Simulation summary

formula, space group, case, theory, remark, result, measured
monoclinic ordered GeS₀.₅Se₀.₅, P2₁/m, [100] axis strained uniaxially by -2.4%, rev-vdW-DF2, -, volume 22 Å³/atom, -
anatase-type ZrO₂, I4₁/amd, [001] axis strained uniaxially by +3%, rigid-ion Morse (force field), -, volume 14 Å³/atom, "unstrained ZrO2 (P21/c): volume = 11.73 Å³/atom (298 K, diffraction)"
tetragonal ordered Mg₀.₅Zn₀.₅O, P-4m2, -, PET-OMat-S (machine-learned potential), without LO-TO splitting, highest phonon wavenumber at q = 0 (without LO–TO splitting) 592 cm-1, -
B2 YZn, Pm-3m, under biaxial strain of +2% in the (111) plane, DFT-PBE, without LO-TO splitting, highest phonon wavenumber at q = 0 (without LO–TO splitting) 157 cm-1, -
InSe, -, "sheet, +3% biaxial strain in its plane", PBE+D3(BJ), -, E_strain 11.17 meV/atom; mean in-plane 2D stress (positive = tensile) 1.811 N/m, -
alpha-Co, P6₃/mmc, -, EAM (force field), -, volume 11 Å³/atom, volume = 11.08 Å³/atom (diffraction)
monoclinic Co₅PdNi, Cm, -, EAM (force field), -, Voigt–Reuss–Hill shear modulus 55.37 GPa; Young's modulus E in the Hill approximation 150.0 GPa; isotropic Poisson ratio (VRH) 0.354; longitudinal wave speed c_L in a polycrystal 5.145 km s⁻¹; S-wave velocity of the polycrystalline material 2.444 km s⁻¹; Debye temperature Θ_D from the average sound velocity 359.9 K, -
orthorhombic ZrW₃Si₄, Pmm2, -, DFT (r2SCAN), doubtful: it includes the strain energy of another functional's geometry, formation energy -0.1 eV atom⁻¹, -
tetragonal Fe₂CoNi, P4/mmm, "+1% uniaxial deformation along [001], cell otherwise fixed", DFT-PBEsol, -, DOS within ~0.2 eV of E_F 1.199 states/eV per atom; Fermi-surface average of v_F 2.297 10⁵ m/s; electron spin polarization in an energy window around E_F -76.07 %; maximum spin magnetic moment on a single atom 2.679 μ_B; E_strain 0.758 meV/atom; longitudinal stress in uniaxial tension (+) or compression (−) 2.240 GPa, -
rhombohedral HfTi₃C₃N, R3m, -, DFT-PBEsol, -, formation energy -1.2 eV atom⁻¹, -
orthorhombic CaMgAsBr, Pmm2, -, PET-OMat-S (machine-learned potential), -, bulk modulus K 23 GPa, -
rhombohedral Sb, R-3m, +0.75% biaxial strain in the (0001) plane, DFT-PBEsol, -, E_strain 1.006 meV/atom; average in-plane stress (tensile positive) 0.720 GPa, -
brownmillerite Sr₂Fe₂O₅, Ima2, AFM stacking of FM (100) layers, DFT-PBE, doubtful, DOS within ~0.4 eV of E_F 0.269 states/eV per atom; electron spin polarization in an energy window around E_F 17.01 %; ΔE relative to the FM-initialized calculation -118.6 meV per Fe atom, -
monoclinic Pt₂Ni₂SiGe₃, Pm, -, MACE-MPA-0 (machine-learned potential), -, Voigt–Reuss–Hill shear modulus 51.19 GPa; Young's modulus E in the Hill approximation 136.2 GPa; isotropic Poisson ratio (VRH) 0.331; longitudinal wave speed c_L in a polycrystal 4.400 km s⁻¹; S-wave velocity of the polycrystalline material 2.213 km s⁻¹; Debye temperature Θ_D from the average sound velocity 299.8 K, -
monoclinic ordered RuGe₀.₅Si₀.₅, P2₁, -, HSE06@PBE, "doubtful: the k-points may have missed a band edge, or a crossing of bands", theoretical smallest direct gap 0.419 eV, "RuGe0.5Si0.5 (alloy, P213): band gap = 0.2 eV (electrical transport)"
Mo2CoNi, Pmmm, -, r2SCAN+rVV10, -, DOS within ~0.2 eV of E_F 0.699 states/eV per atom, -